Computed values

We ran DFT (LDA) on Zr-doped wurtzite GaN with Zr on 18.8% of cation sites and charge-compensating vacancies on 6.25% of cation sites (cell and ions relaxed to zero stress, single Ga₃₆Zr₉N₄₈ SQS cell) (remark: not checked against measurements) and found that its unit-cell parameter a is 3.245 angstrom and its c-axis lattice parameter is 5.137 angstrom. When ZB AlN containing 6.25% boron (cation basis) (cell and ions relaxed to zero stress, single Al₄₅B₃N₄₈ SQS cell) is calculated with DFT (LDA) (remark: not checked against measurements), the unit-cell parameter a is 4.297 angstrom. We ran DFT (r2SCAN) on planar-constrained hexagonal h-GaN with 8.33% of the cations replaced by Y (cell and ions relaxed to zero stress, single Ga₄₄Y₄N₄₈ SQS cell) (remark: not checked against measurements) and found that its unit-cell parameter a is 3.364 angstrom and its c-axis lattice parameter is 4.755 angstrom. When polar orthorhombic (Pca21) ZrO2 with Al on 6.25% of the cation sites, Ga on 6.25% of the cation sites and compensating vacancies on 3.12% of the O sites (stress-free, one quasi-random Zr28Al2Ga2O62 cell) is calculated with DFT-PBEsol (remark: not checked against measurements; the polar phase is strongly distorted), the unit-cell parameter a is 5.247 angstrom, the b-axis lattice parameter is 5.028 angstrom and the c-axis lattice parameter is 5.059 angstrom. We ran DFT (r2SCAN) on layered hexagonal (held flat) AlN with Sc on 50% of the cation sites, with the dopants confined to every second basal plane (stress-free, Al24Sc24N48 cell) and found that its unit-cell parameter a is 3.525 angstrom and its c-axis lattice parameter is 4.349 angstrom. We ran r²SCAN+rVV10 on ZnO (wurtzite), Cd content 4.17% of cation sites (cell and ions relaxed to zero stress, single Zn₄₆Cd₂O₄₈ SQS cell) (remark: not checked against measurements) and found that its unit-cell parameter a is 3.240 angstrom and its c-axis lattice parameter is 5.217 angstrom. When W₃NiB₃ (space group No. 63) (c > b > a) is calculated with DFT (r2SCAN), the a-axis lattice constant is 3.190 angstrom, the unit-cell parameter b is 8.400 angstrom and the c-axis lattice parameter is 10.729 angstrom. When GaN (wurtzite), B content 20.8% of cation sites (cell and ions relaxed to zero stress, single Ga₃₈B₁₀N₄₈ SQS cell) is calculated with DFT (r2SCAN) (remark: not checked against measurements), the unit-cell parameter a is 3.046 angstrom and the c-axis lattice parameter is 5.039 angstrom. When zinc blende GaN with Ge on 12.5% of the cation sites and compensating vacancies on 4.17% of the cation sites (stress-free, one quasi-random Ga40Ge6N48 cell) is calculated with DFT (r2SCAN) (remark: not checked against measurements), the unit-cell parameter a is 4.490 angstrom. We ran RPBE on SrNi₃Ge₂ (space group No. 194) and found that its a-axis lattice constant is 4.1052 angstrom and its c-axis lattice parameter is 14.431 angstrom. We ran DFT-PBEsol on strontium and tin co-doped AlN, hexagonal BN-like polymorph with planarity enforced, 4.17% and 4.17% of cation sites respectively (cell and ions relaxed to zero stress, single Al₄₄Sr₂Sn₂N₄₈ SQS cell) (remark: not checked against measurements) and found that its unit-cell parameter a is 3.353 angstrom and its c-axis lattice parameter is 4.255 angstrom. We ran r²SCAN+rVV10 on polar orthorhombic (Pca21) HfO₂ with Sc on 6.25% of the cation sites and compensating vacancies on 1.56% of the O sites (cell and ions relaxed to zero stress, single Hf₃₀Sc₂O₆₃ SQS cell) (remark: not checked against measurements) and found that its unit-cell parameter a is 5.224 angstrom, its b-axis lattice parameter is 5.019 angstrom and its c-axis lattice parameter is 5.055 angstrom. When planar-constrained hexagonal h-Al₀.₇₅Sc₀.₂₅N with 16.7% of the cations replaced by Ga (εxx = εyy = +3% referred to the wurtzite phase's (0001) plane, one SQS realization, Al₂₈Sc₁₂Ga₈N₄₈) is calculated with DFT (LDA) (remark: not checked against measurements), the unit-cell parameter a is 3.303 angstrom and the c-axis lattice parameter is 4.359 angstrom. We ran DFT (r2SCAN) on Zr₂Be₁₇ (space group No. 166) and found that its a-axis length of the hexagonal cell is 7.512 angstrom and its c (hexagonal axes) is 10.975 angstrom. When rutile TiO₂ with 1 Ti replaced by Pb and 1 oxygen vacancy in a supercell of 12 formula units (most stable configuration found, fully relaxed, Pm symmetry, ideal rutile axes, a ≤ b) is calculated with r²SCAN+rVV10 (remark: not checked against measurements; the rutile cell is partly reconstructed; the rutile cell can't hold a distortion that may lower it), the cell parameter a is 4.644 angstrom, the unit cell parameter b is 4.644 angstrom, the c-axis lattice constant is 2.960 angstrom, the formula-unit volume is 31.89 Å3 and the maximum absolute deviation of the lattice angles α, β, γ from 90° is 1.7 °. We ran r²SCAN+rVV10 on polar orthorhombic (Pca21) HfO₂ with Al on 6.25% of the cation sites and compensating vacancies on 1.56% of the O sites ((001) film, εxx = εyy = +1%, single SQS cell (Hf₃₀Al₂O₆₃)) (remark: not checked against measurements) and found that its unit-cell parameter a is 5.275 angstrom, its b-axis lattice parameter is 5.048 angstrom and its c-axis lattice parameter is 5.006 angstrom. We ran DFT (LDA) on a (001) TiO₂/ZrO₂ SL (anatase) (3 and 1 cation planes in turn, stress-free, space group P21, the ideal anatase cell's axes a ≤ b) (remark: not checked against measurements) and found that its cell parameter a is 3.795 angstrom, its unit cell parameter b is 3.795 angstrom, its c-axis lattice constant is 9.768 angstrom, its formula-unit volume is 35.17 Å3 and its maximum absolute deviation of the lattice angles α, β, γ from 90° is 0.1 °. We ran DFT-PBEsol on perovskite SrTiO₃ with 3 Ti replaced by Zr in a supercell of 8 formula units (P1, one SQS, σij = 0, pseudocubic frame with a ≤ b ≤ c) (remark: not checked against measurements) and found that its cell parameter a is 3.969 angstrom, its unit cell parameter b is 3.969 angstrom, its c-axis lattice constant is 3.980 angstrom, its formula-unit volume is 62.70 Å3, its average cation–anion–cation bond angle between linked octahedra is 163.3 ° and its maximum absolute deviation of the lattice angles α, β, γ from 90° is 0.1 °. We ran RPBE on α-Ti (remark: the lattice has imaginary phonons at 295 K in one or more functionals) and found that its a-axis lattice constant is 2.9668 angstrom and its c-axis lattice parameter is 4.6966 angstrom. Measurements on it find a = 2.95, c = 4.688 Å (A3 (hcp)). We ran r²SCAN+rVV10 on cubic rocksalt (B1) GaN with zinc and niobium substituting 25% and 12.5% of the cations, respectively (cell and ions relaxed to zero stress, single Ga₃₀Zn₁₂Nb₆N₄₈ SQS cell) (remark: not checked against measurements) and found that its unit-cell parameter a is 4.282 angstrom. We ran HSE06 (as a correction to r²SCAN forces) on wurtzite InN (space group No. 186) and found that its a-axis lattice constant is 3.541 angstrom and its c-axis lattice parameter is 5.712 angstrom. Experiment gives it a = 3.545, c = 5.703 Å (wurtzite, 298 K). When calcium and zirconium co-doped zinc blende AlN, 25 at.% Ca and 25 at.% Zr on the cation sublattice (cell and ions relaxed to zero stress, single Al₂₄Ca₁₂Zr₁₂N₄₈ SQS cell) is calculated with DFT-PBEsol (remark: not checked against measurements), the unit-cell parameter a is 4.726 angstrom. When Ca-Ge co-doped wurtzite AlN with 16.7% Ca and 16.7% Ge on the cation sites (cell and ions relaxed to zero stress, single Al₃₂Ca₈Ge₈N₄₈ SQS cell) is calculated with DFT (r2SCAN) (remark: not checked against measurements), the unit-cell parameter a is 3.219 angstrom and the c-axis lattice parameter is 5.147 angstrom. We ran DFT (r2SCAN) on NaCl-type ScP and found that its a-axis lattice constant is 5.318 angstrom. In the lab, it shows a = 5.312 Å (X-ray diffraction).